{"formula": "orthorhombic AlGa3P2Sb2", "sg": "Pmm2", "xc": "DD-r2SCANH+SOC", "calculated largest gap near EF [eV]": 0.810, "calculated energy of the lowest unoccupied state relative to the highest occupied state [eV]": 0.810}
{"formula": "monoclinic Cu2SnTe3", "sg": "Cm", "xc": "vdW-DF-cx", "DOS within ~0.4 eV of EF [states/eV per atom]": 0.231}
{"formula": "cubic CsF6KSi", "sg": "F-43m", "xc": "GGA-PBEsol", "me* [m_e]": 0.54}
{"formula": "tetragonal NTa2Zr (100) surface", "sg": "P4/nmm", "case": "t_film = 6.6 Å", "xc": "GGA-PBEsol", "DOS within ~0.2 eV of EF [states/eV per atom]": 0.872}
{"formula": "orthorhombic ordered GaP0.75As0.25", "sg": "P222_1", "case": "neutral antisite phosphorus on the arsenic sublattice, 32-atom host supercell, chemical potentials taken from the elemental phases", "xc": "PET-OMat-S (machine-learned potential)", "defect formation enthalpy ΔHf [eV]": -0.20}
{"formula": "tetragonal As8Hf2Ni3Zr2", "sg": "P-4m2", "xc": "r2SCAN meta-GGA", "ΔHf [eV/atom]": -0.79}
{"formula": "orthorhombic Ca3CuRh (100) surface", "sg": "Pmmn", "case": "t_film = 12.6 Å", "xc": "HISS", "remark": "doubtful: it includes the strain energy of another functional's geometry", "E_surf [J/m2]": 0.78}
{"formula": "trigonal C6Ti5Zr", "sg": "P-3m1", "case": "nitrogen on the carbon site (site 1 of 3), substituted fraction x = 1/24", "xc": "r2SCAN+rVV10", "substitution energy E_sub [eV]": -2.46}
{"formula": "tetragonal F4Fr5H (001) surface", "sg": "I4/m", "case": "t_film = 12.3 Å", "xc": "r2SCAN meta-GGA", "electron affinity χ [eV]": 0.36}
{"formula": "tetragonal Al2Cu2IrNiTi2", "sg": "P-4m2", "xc": "rev-vdW-DF2", "DOS within ~0.4 eV of EF [states/eV per atom]": 0.568}
{"formula": "fcc neptunium dihydride", "case": "zirconium on the neptunium site, substituted fraction x = 1/8", "xc": "MACE-MPA-0 (machine-learned potential)", "remark": "not the ground state", "substitution energy E_sub [eV]": -1.09}
{"formula": "Y2CuSe", "sg": "R-3m", "case": "La substituting for Y, 1 in 14", "xc": "GGA-PBEsol", "DOS within ~0.4 eV of EF [states/eV per atom]": 0.736}
{"formula": "BiInMgSn", "case": "film, in (110) orientation,, ≈7-Å-thick layer with the outermost In substituted by Tl, indices in the ordered crystal's lattice basis", "xc": "HSE03", "calculated energy gap [eV]": 0.00}
{"formula": "Heusler FeCo2Ge", "sg": "Fm-3m", "case": "Ga substituting for Co, 1 in 16", "xc": "r2SCAN+rVV10", "DOS within ~0.4 eV of EF [states/eV per atom]": 0.414, "spin polarisation near the Fermi level [%]": -32.85, "M_tot per cell [Bohr magnetons]": 47.82, "maximum atom-resolved spin moment [Bohr magnetons]": 3.184}
{"formula": "Mg2HgZnTe4", "sg": "P-4m2", "case": "Ga substituting for Zn, 1 in 4", "xc": "DSH", "remark": "doubtful", "calculated largest gap near EF [eV]": 1.007, "M_tot per cell [Bohr magnetons]": 1}
{"formula": "monoclinic Au2NiSn4", "sg": "C2/m", "xc": "GGA-PBEsol", "lowest q = 0 optical phonon frequency ν_opt (minus sign if imaginary) [cm^-1]": 43.17}
{"formula": "tetragonal Pt5SbSn", "sg": "P4/mmm", "case": "neutral platinum-site vacancy (10-fold site), calculated in a cell of 28 atoms", "xc": "r2SCAN meta-GGA", "average outward breathing displacement of the defect's nearest neighbours [Å]": -0.039, "maximum atomic displacement in the host lattice [Å]": 0.101}
{"formula": "monoclinic NbPtSe4Sn2Te4", "sg": "P2/m", "xc": "HSE06+D3(BJ)", "DOS within ~0.4 eV of EF [states/eV per atom]": 0.284}
{"formula": "rhombohedral SeSi3Te3Y8", "sg": "R-3m", "case": "neutral hydrogen interstitial, 30-atom host supercell, chemical potentials taken from the elemental phases", "xc": "SevenNet-0 (machine-learned potential)", "defect formation enthalpy ΔHf [eV]": -0.94}
{"formula": "LaTaO4", "sg": "I41/a", "case": "(101) surface, 14.6 Å film", "xc": "rMS-RPBEl", "electron affinity χ [eV]": 0.85}
{"formula": "ilmenite nickel titanium oxide", "experiment": "saturation moment per atom 0.446 μB (in a saturating field, 1.5 K, pulsed-field magnetisation)", "xc": "HISS", "remark": "not the ground state", "magnetization M [μB/atom]": 0.40}
{"formula": "In2SSeTe", "case": "2D form", "xc": "TM", "remark": "doubtful", "E_vac − EF [eV]": 5.10}
{"formula": "tetragonal Al3Ni2Pd (101) surface", "sg": "P4/mmm", "case": "t_film = 13.8 Å", "xc": "HISS", "calculated energy gap [eV]": 0.00}
{"formula": "Li2CrCl4", "sg": "C2/c", "xc": "DFT-LDA", "remark": "not the ground state", "maximum atom-resolved spin moment [Bohr magnetons]": 3.680}
{"formula": "tetragonal BaP2Pd4Sn", "sg": "P4/mmm", "case": "neutral palladium-site vacancy, 32-atom host supercell, chemical potentials taken from the elemental phases", "xc": "r2SCAN meta-GGA", "defect formation enthalpy ΔHf [eV]": 1.34}
{"formula": "hexagonal ordered Ba0.75Ca0.25 (11-20) surface", "sg": "P-6m2", "case": "t_film = 8.4 Å", "xc": "DFT-LDA", "remark": "doubtful: it includes the strain energy of another functional's geometry", "E_surf [J/m2]": 0.45}
{"formula": "Tl2SnF2Br4", "sg": "C2/m", "xc": "r2SCAN+rVV10", "ΔHf [eV/atom]": -1.54}
{"formula": "rhombohedral Cl6SrTh (10-10) surface", "sg": "R-3", "case": "t_film = 7.8 Å", "xc": "SOGGA", "electron affinity χ [eV]": 3.61}
{"formula": "hexagonal As2Hf4PSb", "sg": "P-6m2", "case": "tin on the antimony site, substituted fraction x = 1/4", "xc": "HSE06 hybrid DFT", "substitution energy E_sub [eV]": 0.80}
{"formula": "triclinic BiSbSe4", "sg": "P-1", "xc": "r2SCANh", "calculated energy gap [eV]": 1.27}
{"formula": "D019 InTi3", "case": "sodium on the titanium site, 8.33% Na substitution", "xc": "AM05", "DOS within ~0.4 eV of EF [states/eV per atom]": 1.288}
{"formula": "cubic CuMo3", "sg": "Pm-3n", "xc": "GGA-PBEsol", "DOS within ~0.4 eV of EF [states/eV per atom]": 0.838, "GH [GPa]": 109.2, "aggregate Young's modulus Y (VRH) [GPa]": 287.4, "C11 [GPa]": 483.9, "C12 [GPa]": 147.1, "C44 [GPa]": 81.18}